How well do first-principles methods describe Co2SiO4 (Pnma)?

### Transverse speed of sound
| source | value | notes |
|---|---|---|
| r2SCAN+rVV10 | 3.64 km/s | calculated |
| DFT (r2SCAN) | 3.63 km/s | calculated |
| PBE+U | 3.36 km/s | calculated |
| DFT-PBEsol | 3.29 km/s | calculated |
| r2SCAN+D4 | 3.59 km/s | calculated |
| r2SCAN+U | 3.63 km/s | calculated |
| DFT (LDA) | 3.28 km/s | calculated |
| measured | 3.621 km/s | 300 K, isotropic average from elastic moduli |

### Longitudinal speed of sound
| source | value | notes |
|---|---|---|
| DFT (LDA) | 6.82 km/s | calculated |
| r2SCAN+D4 | 7.02 km/s | calculated |
| PBE+U | 6.59 km/s | calculated |
| DFT-PBEsol | 6.64 km/s | calculated |
| r2SCAN+U | 7.01 km/s | calculated |
| r2SCAN+rVV10 | 7.08 km/s | calculated |
| DFT (r2SCAN) | 7.02 km/s | calculated |
| measured | 7.004 km/s | olivine, single crystal, 298 K, Hill average of single-crystal constants, resonance |
| measured | 7 km/s | 300 K, isotropic average from elastic moduli |

### Néel temperature
| source | value | notes |
|---|---|---|
| r2SCAN+U | 34 K | calculated |
| measured | -224 °C, or 49 K | - |
| measured | 50 K | olivine, approximate, neutron powder diffraction |
| measured | 49.8 K | olivine, heat capacity |

### Volume
| source | value | notes |
|---|---|---|
| vdW-DF-cx | 10.1 Å³/atom | calculated |
| PBE0 | 10.56 Å³/atom | calculated |
| r2SCAN0 | 10.4 Å³/atom | calculated |
| vdW-DF3-opt2 | 10.22 Å³/atom | calculated |
| BEEF-vdW | 10.92 Å³/atom | calculated |
| optB88-vdW | 10.44 Å³/atom | calculated |
| DFT (LDA) | 9.55 Å³/atom | calculated |
| vdW-DF2 | 11.32 Å³/atom | calculated |
| optB86b-vdW | 10.26 Å³/atom | calculated |
| DFT (r2SCAN) | 10.44 Å³/atom | calculated |
| r2SCAN+U | 10.6 Å³/atom | calculated |
| hybrid DFT (HSE06) | 10.57 Å³/atom | calculated |
| B3LYP | 10.86 Å³/atom | calculated |
| DFT-PBEsol | 9.98 Å³/atom | calculated |
| measured | 10.57 Å³/atom | diffraction |
| measured | 10.54 Å³/atom | diffraction |
| measured | 10.51 Å³/atom | 2 K, diffraction |

### Density
| source | value | notes |
|---|---|---|
| r2SCAN+U | 4.7 g/cm³ | calculated |
| DFT (r2SCAN) | 4.77 g/cm³ | calculated |
| measured | 4.702 g/cm³ | olivine, 298 K, X-ray |
| measured | 4.63 g/cm³ | orthorhombic, 298 K |
| measured | 4.68 g/cm³ | - |

### Poisson's ratio
| source | value | notes |
|---|---|---|
| r2SCAN+U | 0.311 | calculated |
| PBE+U | 0.324 | calculated |
| r2SCANh | 0.312 | calculated |
| r2SCAN+D4 | 0.323 | calculated |
| DFT-PBEsol | 0.337 | calculated |
| PBE0 | 0.307 | calculated |
| B3LYP | 0.326 | calculated |
| DFT (LDA) | 0.349 | calculated |
| r2SCAN0 | 0.317 | calculated |
| r2SCAN+rVV10 | 0.321 | calculated |
| DFT (r2SCAN) | 0.318 | calculated |
| hybrid DFT (HSE06) | 0.308 | calculated |
| HSEsol | 0.31 | calculated |
| measured | 0.316 | olivine, single crystal, 298 K, Hill average of single-crystal constants, resonance |